Calculated properties

Q: What does r²SCAN give for the (100) surface of WRu3 (I4/mmm) (5.7 Å film)?
A: The surface energy is 3.39 J/m2.

Q: What does HSE give for MoPd3 (No. 139)?
A: The density of states within about 0.2 eV of the Fermi level is 0.512 states/eV per atom and the mean Fermi velocity is 5.605 10⁵ m/s.

Task: estimate the HISS result for the (11-20) surface plane of RhAl3 (No. 194) (4.3 Å film) (remark: doubtful).
Answer: work function 4.75 eV

Task: estimate the r²SCAN result for K2CaCdSb2 (No. 115).
Answer: lattice constant a 4.987 Å and lattice constant c 8.389 Å

Task: estimate the r²SCAN result for Cs2SeTe2 (No. 36).
Answer: hole mass (harmonic mean over directions) 2.030 m_e

Q: What does r²SCAN+D3(BJ) give for Ga7AlP8 (No. 160)?
A: The computed widest gap near the Fermi level is 1.857 eV and the computed gap between filled and empty levels is 1.857 eV.

Q: What does r²SCAN give for Ge substituting for Ta in wolframite InTaO4 (P2/c) (1 in 4)?
A: The lattice constant a is 4.798 Å, the lattice constant b is 5.760 Å, the lattice constant c is 5.152 Å, the mean distance from the doped site to its 6 nearest neighbours is 1.909 Å and the change in volume per atom is -1.901 %.

In the lab, PbI2 (R-3m) shows a band gap of 2.98 eV (film, 1 layer, scanning tunnelling spectroscopy).
Task: estimate the HSE result for a two-dimensional structure of 14H-lead diiodide (No. 156) (3 layers).
Answer: computed band gap 3.10 eV

Task: estimate the r²SCAN+SOC result for the (10-10) surface plane of Y3PtPd2Sn3 (No. 189) (6.4 Å film).
Answer: density of states within about 0.2 eV of the Fermi level 0.665 states/eV per atom

Task: estimate the HSE result for the point defect Pb_Br× (next to 3 Pb) in a sheet of CaPb2Br6 (27-atom cell).
Answer: height between the outermost atoms 4.342 Å, mean outward shift of the defect site's first shell of neighbours -0.093 Å and largest shift of a host atom 1.326 Å

Q: What does GGA-PBEsol give for the point defect Vac_O× (site 2 of 4) in VP2O7 (No. 1) (40-atom cell) (remark: doubtful: it relaxed to a cell whose proportions differ from the given one's by over 8%)?
A: The net spin moment of the cell is 4 μB and the largest spin moment on one atom is 0.732 μB.

Q: What does GGA-PBEsol give for the point defect Ca_Ta in trirutile-type nickel tantalate (1 in 8)?
A: The substitution energy is 4.10 eV.